{"formula": "tetragonal Sr2ZnMoO6", "xc": "r²SCAN", "V/N [Å3/atom]": 12.4, "experiment": "volume = 12.46 Å³/atom (diffraction)"}
{"formula": "Cd2TeS", "sg": "P-4m2", "xc": "HSE06+D3", "V/N [Å3/atom]": 28.7}
{"formula": "MoP4", "sg": "C2/c", "xc": "r²SCAN", "V/N [Å3/atom]": 16.3}
{"formula": "Ni5P4", "sg": "P63mc", "xc": "r²SCAN", "V/N [Å3/atom]": 11.9, "experiment": "volume = 12.20 Å³/atom (293 K, diffraction)"}
{"formula": "Mn5GeB2", "sg": "I4/mcm", "xc": "r²SCAN", "V/N [Å3/atom]": 10.7}
{"formula": "LiMgSbO4", "sg": "P4122", "xc": "r²SCAN+rVV10", "V/N [Å3/atom]": 11.2}
{"formula": "ordered ZnSnAs0.5P1.5", "sg": "C2", "xc": "r²SCAN", "V/N [Å3/atom]": 23.2}
{"formula": "stannite-type CuZn2InSe4", "xc": "r²SCAN+rVV10", "V/N [Å3/atom]": 23.3}